crystal, symmetry, method, E_f [eV atom⁻¹], measured
VSnSSe3, No. 8, r2SCAN+D3(BJ), -0.6, -
CuInS2, R3m, vdW-DF2, -0.6, "CuInS2 (I-42d): formation enthalpy = -221.7 kJ/mol, or -0.5744 eV/atom"
Hf2IrSi2, No. 71, DFT-PBEsol, -1.0, -
Hf2ZrS2Se2Te2, C2/m, r2SCAN+D3(BJ)-ATM, -1.5, -
Mo4C3, No. 65, DFT-PBEsol, -0.1, -
Sc4Al3InO12, No. 2, DFT-PBEsol, -3.1, -
MgSc2Ga, No. 123, DFT-r2SCAN, -0.4, -
K3Y2LuTe6, C2/m, DFT-HSE06, -1.6, -
Ni2GeSi, Pmn21, AM05, -0.5, -
Ga2NP, P-4m2, DFT-PBEsol, -0.3, -
LaCd, Cmcm, SG4, -0.3, -
Li2SrI4, No. 12, DFT-PBEsol, -1.6, -